First-principles data

crystal; symmetry; system; theory; remark; result; experimental value
LaCoGa5; P4/mmm, #123; -; hybrid DFT (HSE06); without LO-TO splitting; highest Γ-point phonon frequency 235 cm^-1; -
ScRhH6; R-3m; -; DFT-PBEsol; -; atomic volume 7.0 Å³ per atom; -
Sc2TiRu3Si3; Amm2; -; hybrid DFT (HSE06); -; computed band gap 0.00 eV; -
TaMo3; Immm, #71; -; r2SCAN+D3(BJ)-ATM; -; "density of electronic states g(E) within roughly 0.2 eV on either side of the Fermi level 0.437 states/eV per atom; Fermi-surface average of vF 7.666 10⁵ m/s"; -
Mg2Y; P6/mmm; -; HISS; -; atomic volume 27.1 Å³ per atom; Mg2Y (P63/mmc): volume 25.65 Å³/atom (diffraction)
In3Al4P7; R3m; -; DFT-PBEsol; without LO-TO splitting; highest Γ-point phonon frequency 460 cm^-1; -
Mg4Pd3In; P4/mmm; -; SCAN+rVV10; -; density of electronic states g(E) within roughly 0.2 eV on either side of the Fermi level 0.321 states/eV per atom; -
BiSbS3; Pmn21, #31; at the lattice parameters of BiSbSe3; vdW-DF3-opt2; -; computed band gap 1.09 eV; -
ZrSi2C3; Imm2; +3% uniaxial strain along [010]; sX-LDA; -; computed band gap 0.65 eV; -
TiSnS4; P-3m1, #164; +1.5% isotropic strain within the (0001) plane; SOGGA11-X; -; computed band gap 2.93 eV; -
ordered TiIn0.5Ga0.5; P4/mmm, #123; -; DFT-PBEsol; -; "density of electronic states g(E) within roughly 0.2 eV on either side of the Fermi level 0.761 states/eV per atom; Fermi-surface average of vF 3.222 10⁵ m/s"; -
Ba2MnZn2P2O2; I4/mmm, #139; -; PBEsol+DMFT; -; computed band gap 0.51 eV; -
RbAgS; P-6m2, #187; -; DFT (r2SCAN); -; computed min. direct gap 0.736 eV; -
boron trichloride; P63/m, #176; -; PBEsol+D3(BJ); -; atomic volume 24.3 Å³ per atom; volume 26.21 Å³/atom (diffraction)
La2NCl; R-3m, #166; -; DFT (r2SCAN); -; "density of electronic states g(E) within roughly 0.2 eV on either side of the Fermi level 0.273 states/eV per atom; Fermi-surface average of vF 3.970 10⁵ m/s; intraband plasma frequency ωp (isotropic average) 2.545 eV; intraband plasma energy for polarisation parallel to the basal plane 3.058 eV; ħω_p,c 0.856 eV; direction-averaged ρλ 41.13 10⁻¹⁶ Ω m²"; -
ScTaN2O; Ima2, #46; -; DFT-PBEsol; without LO-TO splitting; highest Γ-point phonon frequency 921 cm^-1; -